Computed values

tetragonal Zr2TiCu (space group P4/mmm, No. 123) / PET-OMat-S (machine-learned potential) (remark: without LO-TO splitting) / top optical phonon 240 cm⁻¹
CsRbLa2O4 (space group P-6m2), +1.5% biaxial strain in the (0001) plane / PBEsol (remark: without LO-TO splitting) / top optical phonon 412 cm⁻¹
ε-indium(II) selenide, +1.6% uniaxial strain along [0001] / rVV10 (remark: doubtful: differences from other cells or methods may come from unequal k-meshes, smearings or other settings; without LO-TO splitting) / top optical phonon 211 cm⁻¹ [observed: unstrained InSe (P-6m2): highest zone-centre phonon = 226 cm⁻¹ (Raman scattering)]
monoclinic Ti2MoS5Se (space group Cm, No. 8), on the lattice of W2MoS5Se / r2SCAN+D3(BJ) (remark: without LO-TO splitting) / top optical phonon 423 cm⁻¹
orthorhombic GeSiO4 (space group Cmmm, No. 65) / PBEsol (remark: without LO-TO splitting) / top optical phonon 871 cm⁻¹
rhombohedral Zr2Cr3Ir (space group R-3m, No. 166) / PBEsol (remark: without LO-TO splitting) / top optical phonon 328 cm⁻¹
rhombohedral MgHg6Se5Te2 (space group R3m, No. 160), -2.4% biaxial strain in the (0001) plane, other dimensions held / PET-OMAD-S+D3(BJ) (machine-learned potential) (remark: without LO-TO splitting) / top optical phonon 337 cm⁻¹
tetragonal CdSn4Te5 (space group I4, No. 79) / SevenNet-l3i5 (machine-learned potential) (remark: without LO-TO splitting) / top optical phonon 106 cm⁻¹
Hf3Mo (space group Immm), on the lattice of Ti3Mo / PET-MAD-S 1.6 (machine-learned potential) (remark: without LO-TO splitting) / top optical phonon 220 cm⁻¹
trigonal BaSr2O3 (space group P-3m1, No. 164) / PET-OMat-S (machine-learned potential) (remark: without LO-TO splitting) / top optical phonon 403 cm⁻¹
tetragonal Cu10CoNi (space group I4/mmm, No. 139), on the lattice of Ir10CoNi / r²SCAN (remark: without LO-TO splitting) / top optical phonon 173 cm⁻¹
monoclinic In3Ga2P2As3 (space group C2, No. 5) / PBEsol (remark: without LO-TO splitting) / top optical phonon 341 cm⁻¹
HfVO4 (space group I41md) / r²SCAN (remark: without LO-TO splitting) / top optical phonon 809 cm⁻¹
SrSc2O4 (space group Ama2) / PBEsol (remark: without LO-TO splitting) / top optical phonon 728 cm⁻¹
tetragonal AuAg4 (space group I4/m, No. 87), at 5 GPa / EAM (force field) (remark: without LO-TO splitting) / top optical phonon 178 cm⁻¹
orthorhombic TiPd (space group Pmma, No. 51), on the lattice of TiAg / EAM (force field) (remark: without LO-TO splitting) / top optical phonon 221 cm⁻¹